Mg2ZnIn (No. 44) by PBEsol → calculated band gap 0.00 eV
Li12Cl9IBr2 (No. 12) by MACE-MPA-0 (machine-learned potential) → atomic volume 18.7 Å³ per atom
ordered Hf0.5Zr0.5TiN (No. 65) by PBEsol → electronic density of states near the Fermi level (within about 0.4 eV) 0.513 states/eV per atom, G_H 111.1 GPa, Young's modulus (Voigt–Reuss–Hill average) 282.4 GPa, Poisson's ratio from the Hill-averaged bulk and shear moduli 0.271, longitudinal wave velocity of the polycrystalline aggregate 6.671 km s⁻¹, polycrystalline transverse sound velocity 3.738 km s⁻¹
ordered Ga0.5Al0.5P (No. 115), (100) slab, film thickness 17.5 Å by HSE06@PBE → IP 5.97 eV
B1 LiCl, (001) slab, film thickness 12.9 Å by PBE → E_vac − E_CBM 1.23 eV
Ge by PBE → c11 103.6 GPa, c12 38.23 GPa, c44 51.06 GPa [experiment: C11 129 GPa (cubic, single crystal, 298 K), C12 48.3 GPa (diamond, 300 K), C44 67.1 GPa (at room temperature, by ultrasonic waves, on a single crystal)]
beta-InSe (No. 194), neutral In monovacancy (V_In), in the indium-rich limit, using a cell of 32 atoms by MACE-MPA-0+D3(BJ) (machine-learned potential) → ΔE_f 2.18 eV
ScAlO3 (No. 155) by PBEsol → lattice constant a 5.068 Å, unit-cell edge length c 13.56 Å
KNaGa3 (No. 139) by LDA → volumetric mass density 3.776 g/cm3, average distance from each atom to its closest neighbor 2.762 Å, lattice constant a 5.865 Å, unit-cell edge length c 13.87 Å, ⟨d_NN⟩ for K 3.092 Å, ⟨d_NN⟩ for Na 3.261 Å
α-GeTe, (11-20) slab, film thickness 4.2 Å by PBE → IP 4.60 eV
FeSiAs (F-43m) by PBEsol (remark: doubtful) → electronic density of states near the Fermi level (within about 0.4 eV) 0.665 states/eV per atom
AlH3 (Fd-3m), neutral Al vacancy, 64-atom cell by r2SCAN+D3(BJ) → calculated largest spacing between adjacent energy levels near the Fermi level 2.402 eV, calculated HOMO-LUMO energy gap ΔE_HL 0.000 eV [experiment: undoped AlH3 (R-3c): optical gap 3.72 eV (powder, UV-vis diffuse reflectance absorption edge)]
Cs3HBr2 (P-6m2) by HSE06@PBE → calculated band gap 3.64 eV
CoNiCu (No. 44), (010) slab, film thickness 3.5 Å by PBE → net magnetization 0.81 Bohr magnetons per atom
ordered In0.5Al0.5Bi (No. 166) by PBE → electronic density of states near the Fermi level (within about 0.2 eV) 0.613 states/eV per atom
NbSe2 (No. 194) by LDA → electronic density of states near the Fermi level (within about 0.2 eV) 0.924 states/eV per atom